## ReSc$_3$Si$_3$ [P2$_1$/c, monoclinic]
r2SCAN results
energy of formation: -0.79 eV per atom

## Au$_8$Cu$_4$Sr [I4/mmm, tetragonal]
r2SCAN results
energy of formation: -0.24 eV per atom

## Li2TiSiO5 [P4/nmm]
r²SCAN+rVV10 results
energy of formation: -2.99 eV per atom

## Cu$_{12}$As$_4$S$_{13}$ [I-43m, cubic]
r²SCAN+rVV10 results
energy of formation: -0.29 eV per atom
experiment: formation enthalpy = -674 kJ/mol (at 298 K, by electromotive force measurements)

## GdRhIn [P-62m]
r2SCAN results
energy of formation: -0.79 eV per atom

## SrS$_3$ [Pc, monoclinic]
r2SCAN results
energy of formation: -1.20 eV per atom

## GaBa$_2$GeN [P2$_1$/m, monoclinic]
r2SCAN results
energy of formation: -0.76 eV per atom

## Ba3Ge2S7 [P21/c]
r²SCAN+rVV10 results
energy of formation: -1.57 eV per atom

## SnHf [P2$_1$3, cubic]
r²SCAN+rVV10 results
energy of formation: -0.34 eV per atom

## Al$_7$Zn$_{16}$Ag$_8$BO$_{32}$ [I-42m, tetragonal]
r²SCANh results
energy of formation: -1.82 eV per atom

## Pt$_7$ScCa$_2$As$_3$ [I-4m2, tetragonal]
r²SCAN+rVV10 results
energy of formation: -0.99 eV per atom

## ordered In$_{0.0625}$Al$_{0.9375}$AsS$_3$ [Cm, monoclinic]
optB86b-vdW results
energy of formation: -0.60 eV per atom

## Li3Mn2(P2O7)2 [P1]
r²SCAN+U results
energy of formation: -2.48 eV per atom

## Ba7Ti20IrO36 [P1]
r²SCAN+U results
energy of formation: -2.93 eV per atom

## Ni$_7$B$_3$ [P6$_3$mc, hexagonal]
revTPSS results
energy of formation: -0.29 eV per atom

## MgSc$_3$C$_4$ [Immm, orthorhombic]
r2SCAN results
energy of formation: -0.46 eV per atom